Simulation summary

crystal; symmetry; case; expt.; theory; remark; result
Sr2SF2; P-3m1; -; -; HSE06; -; calculated minimum direct energy gap 4.574 eV
ordered Ta2.5Nb0.5C2; P4/m; -; -; r²SCAN; without LO-TO splitting; highest optical phonon frequency at Γ 562 cm-1
Ti2NbSn; Ama2; -; -; r²SCAN; -; heat of formation -0.30 eV per atom
ordered K0.5Li0.5BeP; P-3m1; -; -; MS0; -; atomic volume 17.1 Å³/atom
KHCl2; I4/mcm; -; -; LAK; doubtful; hole eff. mass (directional harmonic avg.) 1.353 m_e
GaRhTiMg; F-43m; -; -; PBEsol; -; "elastic modulus C44 100.5 GPa; ν (Hill average) 0.337"
Be5Zr; P6/mmm; -; -; rMS-RPBEl; -; average DOS within approximately ±0.2 eV of the Fermi level 0.281 states/eV per atom
V2LuLaO8; I-4m2; -; -; PBEsol; -; electron effective mass 1.15 m_e
Sr2LaTaO6; C2/m; -; -; SevenNet-0 (machine-learned potential); -; Debye characteristic temperature from elastic data 367.4 K
MgCu4Sn; F-43m; -; -; RPA@r2SCAN; -; heat of formation -0.16 eV per atom
MgSiO3; R3c; -; MgSiO3 (Pbca): volume = 10.39 Å³/atom (diffraction); PBEsol; -; atomic volume 8.4 Å³/atom
Ga6Se5S; P3m1; +2.4% uniaxial strain along [1-100], other dimensions held; -; rVV10; without LO-TO splitting; highest optical phonon frequency at Γ 296 cm-1
ZnMgCdSSe2; Cc; -; -; WC; -; atomic volume 24.3 Å³/atom
AlYN2; P3m1; -; -; PBEsol; -; static εr 12.4
Ga3P2As; P3m1; -; -; RPA@r2SCAN; doubtful: it includes the strain energy of another functional's geometry; heat of formation -0.49 eV per atom
W3V2Hf2; R-3m; -; -; r2SCAN+D3(BJ); -; atomic volume 16.2 Å³/atom
V2B3; Cmcm; +2% [100] uniaxial strain; -; PET-OMat-S (machine-learned potential); without LO-TO splitting; highest optical phonon frequency at Γ 921 cm-1
InGa2Al2N5; I-4m2; -; -; HSE06; -; calculated bandgap 2.67 eV
ZnW2O4; Fd-3m; ε_biax = -1.5% in the (111) plane; -; HISS; -; atomic volume 10.8 Å³/atom
GaMnInF6; P312; ε_biax = -3% in the (0001) plane; -; AM05; -; "maximum site-projected spin moment 4.578 μB; strain-induced change in total energy 8.532 meV atom⁻¹; average in-plane stress (σxx + σyy)/2 (tensile > 0) -2.722 GPa"
MgTe (magnesium telluride); P-3m1; -; MgTe (F-43m): band gap = 3.6 eV; HSE06+D3(BJ); -; calculated minimum direct energy gap 2.703 eV
Ga2Ir; Fm-3m; -; -; LDA; without LO-TO splitting; highest optical phonon frequency at Γ 194 cm-1
AgAuAl2S4; I-4; -; -; PBEsol+D3; doubtful: the cell and its end members may not have kept one structure; energy of mixing ΔE_mix (reference states: AgAlS2 and AuAlS2, both in space group I-42d) 0.371 meV atom⁻¹
TaLiNa2O4; Cm; -; -; LDA; -; heat of formation -2.59 eV per atom